[r2SCAN] MnB2 (Pnma): volume = 7.5 Å³/atom [experiment: MnB2 (P6/mmm): volume = 7.93 Å³/atom (diffraction)]
[G₀W₀@r2SCAN (with r2SCAN's spin-orbit coupling added)] SnAs2O6 (P-31m, #162): computed least direct gap by G0W0 with spin-orbit coupling = 3.94 eV, computed excess of the least direct gap over the band gap by G0W0 with spin-orbit coupling = 0.36 eV